First-principles data

[PBE+D3(BJ)] LiAlS2 (space group R3m), (11-20) surface, 3.8 Å film: calculated energy gap = 3.55 eV
[LDA] InSc₂N₃(101̄0) surface (space group P3̄m1), 11.2 Å thick film: calculated energy gap = 0.36 eV
[r²SCAN] rhombohedral Sb2Te3 (space group R-3m), sheet, 3 layers: calculated energy gap = 0.49 eV; vs experimental value: bulk Sb2Te3 (R-3m): band gap 0.3 eV (300 K)
[LDA] fcc nickel(111) surface, 10.2 Å thick film: calculated energy gap = 0.00 eV; vs experimental value: bulk Ni (Fm-3m): band gap 0 eV (a metal, no gap)
[HSE06] ScInN2 (space group P4/mmm): calculated energy gap = 1.58 eV
[PBE0] InScAl₂O₆(010) surface (space group P2₁/c), 10.3 Å thick film: calculated energy gap = 3.97 eV
[r²SCAN] In2GaAl3P3As3 (space group Cm): calculated energy gap = 1.77 eV
[PBE] WSi₃C₄(112̄0) surface (space group P3m1), 6.2 Å thick film (remark: doubtful: the gap is so narrow that the bands may be crossed or inverted): calculated energy gap = 0.12 eV
[HSE06@PBE] B1 strontium monoxide: calculated energy gap = 5.04 eV; vs experimental value: band gap 5.8 eV
[PBEsol] rock-salt zirconium(III) nitride(110) surface (space group Fm3̄m), 8.0 Å thick film: calculated energy gap = 0.00 eV; vs experimental value: bulk ZrN (Fm-3m): band gap 0 eV (a metal, no gap)
[HSE06@PBE] In₂AlGaO₆ (space group Cm): calculated energy gap = 3.05 eV
[PBEsol] Pb₅Se₃Te₂(100) surface (space group C2/m), 12.7 Å thick film: calculated energy gap = 0.93 eV